DFT results

At the r2SCAN meta-GGA level, orthorhombic TbFeAl (Amm2) shows a formation energy of -0.29 eV/atom. At the r2SCAN meta-GGA level, monoclinic SnO(SO4) (C2/c) shows a formation energy of -1.51 eV/atom. At the r2SCAN meta-GGA level, Cu2Sb-type MnAlGe (P4/nmm) shows a formation energy of -0.20 eV/atom. According to DFT (PBEsol), hexagonal tantalum digermanide (TaGe2) (P6222) has a formation energy of -0.32 eV/atom. According to r2SCAN meta-GGA, tetragonal Mg4Ga2N (I41/amd) has a formation energy of -0.44 eV/atom. According to r²SCAN+rVV10, tetragonal CaLa2Bi2 (P4/mbm) has a formation energy of -1.08 eV/atom. At the r2SCAN meta-GGA level, rhombohedral Si19Te8 (R3c) shows a formation energy of 0.05 eV/atom. According to r²SCAN+rVV10, triclinic RbSbF5 (P1) has a formation energy of -2.77 eV/atom. According to r2SCAN meta-GGA, MnB (Cmcm) has a formation energy of -0.46 eV/atom. In experiments on MnB (orthorhombic, Pnma), the formation enthalpy is -75.3 kJ/mol, or -0.39 eV/atom (298.15 K). At the r2SCAN meta-GGA level, D019 yttrium trialuminide shows a formation energy of -0.47 eV/atom. Experimentally, it has a formation enthalpy of -186 kJ/mol (give or take 0.019, at 298 K, by high-temperature Calvet calorimetry). At the r²SCAN+rVV10 level, tetragonal ZrAsS (P4/nmm) shows a formation energy of -1.33 eV/atom. According to r2SCAN meta-GGA, monoclinic Hf5TiC5 (C2/m) has a formation energy of -0.94 eV/atom. According to r2SCAN meta-GGA, orthorhombic BaCe2O4 (Pnma) has a formation energy of -3.43 eV/atom. According to r2SCAN meta-GGA, monoclinic Y24Al7RuO48 (Cm) has a formation energy of -3.64 eV/atom. At the r2SCAN meta-GGA level, hexagonal Al4SnC4 (P63mc) shows a formation energy of 0.04 eV/atom. According to r²SCAN+rVV10, trigonal Ta2V3Ru (P-3m1) has a formation energy of -0.15 eV/atom. According to r2SCAN meta-GGA, rhombohedral Co2Ir3 (R-3m) has a formation energy of 0.04 eV/atom. According to r2SCAN meta-GGA, monoclinic La6Au2N (P21/c) has a formation energy of -0.76 eV/atom. At the r²SCAN+U level, rhombohedral SrCa2V2O8 (R-3) shows a formation energy of -3.05 eV/atom. At the r2SCAN meta-GGA level, Y3Sc2Ge3 (P63/mcm) shows a formation energy of -0.92 eV/atom. According to HSEsol, monoclinic Ba16HfTi7Se32 (Cm) has a formation energy of -1.91 eV/atom. At the r2SCAN meta-GGA level, hexagonal ThFe3Al2 (P6/mmm) shows a formation energy of -0.20 eV/atom. According to r2SCAN meta-GGA, orthorhombic Ti3ZnB4 (Pmmm) has a formation energy of -0.89 eV/atom. At the r2SCAN meta-GGA level, orthorhombic Y3Ga3Si (Imm2) shows a formation energy of -0.79 eV/atom. At the r2SCAN meta-GGA level, cubic AuCdSb (F-43m) shows a formation energy of -0.13 eV/atom. At the r2SCAN meta-GGA level, Sr2ScGaO5 (Ima2) shows a formation energy of -3.08 eV/atom. According to HSEsol, tetragonal Ag16In7GaAl8Se32 (I-4) has a formation energy of -0.64 eV/atom. At the r2SCAN meta-GGA level, monoclinic Zr5N2 (C2/c) shows a formation energy of -1.17 eV/atom. According to r²SCAN+U, Na12Co4GeO4(CO3)4(PO4)3 (P1) has a formation energy of -2.03 eV/atom. At the r2SCAN meta-GGA level, tetragonal PdAg3 (I4/mmm) shows a formation energy of -0.07 eV/atom. According to r2SCAN meta-GGA, SrAs2O6 (P63/mcm) has a formation energy of -1.93 eV/atom. According to r2SCAN meta-GGA, rhombohedral In4C3 (R-3m) (spin-paired calculation) has a formation energy of 0.89 eV/atom.